Task: estimate the AM05 result for YSc2InN4 (Pmmm, no. 47).
Answer: calculated smallest direct gap 0.693 eV

Q: What does PBEsol give for RbMgInCl6 (P312, no. 149)?
A: The lowest optical phonon at the zone centre (negative if imaginary) is 56.42 cm⁻¹, the mean electronic relative permittivity is 2.711, the long-wavelength refractive index (mean over directions) is 1.647 and the birefringence (extraordinary less ordinary index) is -0.101.

Task: estimate the r2SCAN+D3(BJ)-ATM result for TaTiMo2 (Cmmm, no. 65).
Answer: density of states within about 0.2 eV of the Fermi level 1.058 states/eV per atom and mean Fermi velocity 4.144 10⁵ m/s

Task: estimate the PBEsol result for CdGa4P4Se (R3m, no. 160) ([1-100]–[11-20] shear strain: +1.8%).
Answer: energy relative to the unstrained cell 1.006 meV/atom and shear stress 0.836 GPa

Task: estimate the PBEsol+U result for Zr6CO2 (P-31m, no. 162).
Answer: calculated band gap 0.0 eV

Task: estimate the r²SCAN result for zinc silicon nitride (ZnSiN2) (R-3m, no. 166) (+1.5% [0001] uniaxial strain).
Answer: mean transverse strain -0.193 %

Q: What does vdW-DF-cx give for Li2Zn2AsP (Cm, no. 8) (remark: doubtful: it includes the strain energy of another functional's geometry)?
A: The formation energy is -0.5 eV per atom.

Q: What does r²SCAN give for RhRu (Pm-3m, no. 221)?
A: The density of states within about 0.2 eV of the Fermi level is 1.408 states/eV per atom, the mean Fermi velocity is 4.577 10⁵ m/s, the spin polarisation near the Fermi level is -33.42 % and the largest spin moment on one atom is 1.451 μB.

Task: estimate the PET-OMAD-S (machine-learned potential) result for K2ZnSe2 (Ibam, no. 72) (fixed K2ZnTe2 cell).
Answer: lowest optical phonon at the zone centre (negative if imaginary) 38.76 cm⁻¹

Q: What does r2SCAN+rVV10 give for LaCoIn5 (P4/mmm, no. 123)?
A: The density of states within about 0.2 eV of the Fermi level is 0.367 states/eV per atom.

Q: What does HSE06 give for HfOsCoGa (F-43m)?
A: The formation energy is -0.4 eV per atom.

Task: estimate the MACE-MPA-0 (machine-learned potential) result for Sc2NiGa (P4/mmm, no. 123).
Answer: volume 17 Å³ per atom

Q: What does PBEsol give for MgRh5 (R32)?
A: The formation energy is -0.1 eV per atom.

Q: What does HSE06 give for Au4Ag3 (I4/mmm, no. 139)?
A: The volume is 18 Å³ per atom.

Task: estimate the HSE06 result for Sc3RhZn2 (P4/mmm).
Answer: volume 18 Å³ per atom

Task: estimate the HSE06 result for wolframite indium orthotantalate (under biaxial strain of -1% in the (001) plane).
Answer: lattice constant a 4.788 Å, lattice constant b 5.740 Å, lattice constant c 5.210 Å, density 8.346 g/cm³, mean distance to the nearest neighbour 1.956 Å and shortest distance from In to its first shell of neighbours 2.118 Å
In the lab, InTaO4 (P2/c) shows a = 4.829, b = 5.779, c = 5.159 Å (powder XRD, on the paper's own axes).

Task: estimate the HSE06+D3 result for elemental nitrogen (N) (P63/mmc, no. 194) (at a pressure of 1 GPa) (remark: doubtful: two programs disagree under rVV10).
Answer: lattice constant c 7.152 Å, shortest distance from N to its first shell of neighbours 1.102 Å, longest distance from N to its first shell of neighbours 1.102 Å and change in volume -14.32 %
When N2 (hexagonal, P63/mmc) at ambient pressure is measured, a = 4.03, c = 6.59 Å (39 K).

Q: What does MACE-MPA-0 (machine-learned potential) give for MgHgZn2S4 (R3m, no. 160)?
A: The lowest optical phonon at the zone centre (negative if imaginary) is 35.61 cm⁻¹.

Task: estimate the r²SCAN result for Cd3BeS2Te2 (R3m, no. 160).
Answer: volume 27 Å³ per atom

Q: What does LDA give for K2NiF4-type C2S (I4/mmm, no. 139)?
A: The calculated band gap is 4.2 eV.

Task: estimate the HSE06 result for BN (Fmm2) (-2% biaxial strain in the (010) plane).
Answer: calculated smallest direct gap 6.110 eV
As measured, BN (hexagonal (h-BN), P63/mmc) has a smallest direct gap of 6.4 eV (film, 300 K, photocurrent spectroscopy).

Task: estimate the SevenNet-l3i5 (machine-learned potential) result for Ru5TiSi4 (P4/mmm, no. 123).
Answer: elastic constant C44 64.68 GPa, Poisson's ratio (Hill average) 0.388, longitudinal speed of sound in a polycrystal 6.302 km/s, transverse speed of sound in a polycrystal 2.698 km/s and elastic Debye temperature 383.9 K

Q: What does PBEsol give for rhodium monoboride (RhB) (Immm, no. 71)?
A: The volume is 11 Å³ per atom.

Q: What does r²SCAN give for CaPbHfZrO6 (Cm)?
A: The formation energy is -3.2 eV per atom.

Task: estimate the HSE06 result for CuInSn (Ima2, no. 46).
Answer: calculated band gap 0.0 eV

Q: What does PBEsol give for Mg2Pd3Sb (P-3m1, no. 164) (under biaxial strain of +2.4% in the (0001) plane) (remark: doubtful)?
A: The energy relative to the unstrained cell is 12.52 meV/atom.

Q: What does PBEsol give for MgHg3TeSe3 (Cm, no. 8)?
A: The formation energy is -0.4 eV per atom.

Q: What does HSE06 give for Pt3Cu2 (R-3m, no. 166) (at a pressure of 16 GPa)?
A: The volume is 13 Å³ per atom.

Task: estimate the PBEsol result for TlSbBr6 (C2/m, no. 12) (remark: without LO-TO splitting).
Answer: highest zone-center phonon 228 cm⁻¹

Task: estimate the HSE06 result for Ca2ZnWO6 (I4/m, no. 87).
Answer: formation energy -2.5 eV per atom

Task: estimate the r²SCAN result for KNa2TlBrCl3 (Pm, no. 6) (under biaxial strain of +3% in the (001) plane).
Answer: volume 29 Å³ per atom

Q: What does WC give for CuSn (P6/mmm, no. 191)?
A: The calculated band gap is 0.0 eV.